Computed values

[HSE] LiYbTe₂ [R3̄m, no. 166]: volume per atom = 27.6 A^3/atom
[r²SCAN+rVV10] TiMn₂Se₆ [P3̄m1, no. 164]: N(E) within ~0.2 eV of EF = 0.284 states/eV per atom, spin polarization around the Fermi energy = 63.63 %, max. atomic spin moment ms = 3.380 μB
[HSE] chalcopyrite cadmium silicon phosphide, -2.4% uniaxial strain along [110], other dimensions held: calculated direct gap Eg,dir = 1.992 eV, hole conductivity effective mass (directional harmonic mean) = 0.310 m₀, E_strained − E_unstrained = 5.896 meV per atom, σ (uniaxial, tension positive) = -3.769 GPa; vs measured: unstrained CdSiP2 (chalcopyrite, I-42d): smallest direct gap = 2.75 eV (300 K, A, B, C transitions unresolved, electroreflectance), hole mass = 0.7 m_e
[GGA-PBEsol] Na₂InAlTe₄ [I4̄, no. 82]: stiffness matrix element C13 = 19.42 GPa, stiffness matrix element C33 = 16.48 GPa, stiffness matrix element C44 = 9.82 GPa, Poisson's ratio νH in the Hill approximation = 0.374, polycrystalline longitudinal elastic wave velocity vl = 2.565 km/s, polycrystalline shear wave velocity = 1.150 km/s
[r²SCAN] zirconium oxysulfide [P4/nmm, no. 129], on the lattice of UOS: stiffness matrix element C11 = 134.4 GPa, stiffness matrix element C12 = 55.71 GPa, stiffness matrix element C13 = 45.18 GPa, stiffness matrix element C33 = -11.88 GPa, stiffness matrix element C44 = 21.03 GPa
[r²SCAN+rVV10] C₆H₃Cl₃ [C2/c, no. 15], -1.6% biaxial strain in the (001) plane: hole conductivity effective mass (directional harmonic mean) = 1.797 m₀, E_strained − E_unstrained = 0.626 meV per atom, mean in-plane stress σ∥ (positive = tensile) = -0.452 GPa
[PET-OMat-S+D3(BJ) (machine-learned potential)] TlInCl6 [C2], -3.6% biaxial strain in the (001) plane: E_strained − E_unstrained = 11.69 meV per atom, mean in-plane stress σ∥ (positive = tensile) = -1.983 GPa
[GGA-PBEsol] FeNi9Cu2 [P4/mmm], +2.4% uniaxial strain along [001]: N(E) within ~0.4 eV of EF = 1.192 states/eV per atom, spin polarization around the Fermi energy = -49.76 %, max. atomic spin moment ms = 2.727 μB, E_strained − E_unstrained = 2.882 meV per atom, σ (uniaxial, tension positive) = 3.783 GPa
[SevenNet-0 (machine-learned potential)] CoRu7 [Fm-3m]: G_VRH = 20.76 GPa, Young's modulus E in the Hill approximation = 60.73 GPa, stiffness matrix element C11 = 291.2 GPa, stiffness matrix element C12 = 261.5 GPa, stiffness matrix element C44 = 25.98 GPa, Poisson's ratio νH in the Hill approximation = 0.463
[rev-vdW-DF2] ZrSnSe₄ [P2/m, no. 10]: formation energy = -0.80 eV/atom
[PBEsol+SOC] PbSnMgSe₃ [I4mm, no. 107] (remark: doubtful: the gap is so narrow that the bands may be inverted): electron effective mass m* = 0.15 m₀
[HSE] Ti₂ZrRuN₄ [P6̄m2, no. 187], at 9 GPa (remark: doubtful: the cell isn't fully relaxed): N(E) within ~0.2 eV of EF = 0.619 states/eV per atom
[SCAN+rVV10] Ta₃WCo₈ [R3m, no. 160], no spin (remark: doubtful: it includes the strain energy of another functional's geometry): relative energy (reference: run with ferromagnetic initial moments) = 55.68 meV per Co atom
[GGA-PBEsol] wolframite indium tantalate, +2% biaxial strain in the (010) plane (remark: doubtful): hole conductivity effective mass (directional harmonic mean) = 4.089 m₀
[GLLB-SC] CaPbTe₂ [P4/mmm, no. 123]: electron effective mass m* = 0.15 m₀
[r²SCAN] TaW₄MoN₆ [P6̄m2, no. 187], +1.5% biaxial strain in the (11-20) plane: εzz (z normal to the (112̄0) plane) = -0.963 %
[SOGGA11-X] Mn₂GeI₆ [P3̄1m, no. 162]: calculated band gap = 5.09 eV
[DFT-LDA] FeCoC [P2/m], spins parallel: volume per atom = 8.6 A^3/atom
[HSE] MnTaNb [P3m1, no. 156] (remark: doubtful: it includes the strain energy of another functional's geometry): formation energy = 0.66 eV/atom
[r²SCAN+rVV10] MnIrO₄ [P2/m, no. 10] (remark: doubtful): net magnetization = 0.33 μB/atom
[HSE] ScFeC₂ [Amm2, no. 38], +0.8% biaxial strain in the (001) plane: N(E) within ~0.2 eV of EF = 0.261 states/eV per atom, spin polarization around the Fermi energy = -44.84 %, max. atomic spin moment ms = 2.085 μB
[PET-OMat-S (machine-learned potential)] Pb₂CoTeO₆ [R3̄, no. 148]: volume per atom = 13.4 A^3/atom; vs measured: Pb2CoTeO6 (Fm-3m): volume = 12.82 Å³/atom (diffraction)
[TASK] In₃Al₄As₆Sb [Imm2, no. 44]: calculated direct gap Eg,dir = 1.399 eV
[r²SCAN] Ta₅Mn₄Ni [P4/mmm, no. 123]: G_VRH = 101.7 GPa, Young's modulus E in the Hill approximation = 268.2 GPa, stiffness matrix element C11 = 433.3 GPa, stiffness matrix element C12 = 140.9 GPa, stiffness matrix element C13 = 173.6 GPa, stiffness matrix element C33 = 382.0 GPa
[GGA-PBEsol] NiSeO [P2₁3, no. 198]: formation energy = -0.44 eV/atom
[GGA-PBEsol] Y₂SnC [P6₃/mmc, no. 194], -3.6% uniaxial strain along [11-20]: volume per atom = 21.4 A^3/atom
[HSE] Sc₂Pd₂Pb [P4/mbm, no. 127], +3% biaxial strain in the (110) plane (remark: doubtful): E_strained − E_unstrained = 14.95 meV per atom
[r²SCAN] TaAsP [P2/c, no. 13], +1.6% uniaxial strain along [010]: volume per atom = 17.2 A^3/atom
[PET-OMat-S+D3(BJ) (machine-learned potential)] In7GaP5As3 [P3m1]: bulk modulus B = 61 GPa
[SevenNet-l3i5 (machine-learned potential)] Rb₂NaHoF₆ [I4/m, no. 87]: volume per atom = 18.1 A^3/atom
[PET-OMat-S (machine-learned potential)] MnNi₈Cu₂ [C2/m, no. 12]: wavenumber of the lowest-lying optical phonon at the Brillouin zone centre (negative if imaginary) = 140.4 cm⁻¹
[r²SCAN] HfZrLiCuSn₄ [Pmm2, no. 25]: N(E) within ~0.2 eV of EF = 0.453 states/eV per atom